First-principles data

AgCrS2 in R3m, No. 160, (0001)-plane biaxial strain: -1% by HSEsol -> largest spin moment on one atom 2.762 μB [measured: unstrained AgCrS2 (R3m): ordered moment 2.66 μB (for Cr, 1.5 K, neutron powder diffraction)]
Ag2CuSn in Pmn21, +1.6% biaxial strain in the (100) plane, other dimensions held by DFT (LDA) -> density of states within about 0.2 eV of the Fermi level 0.281 states/eV per atom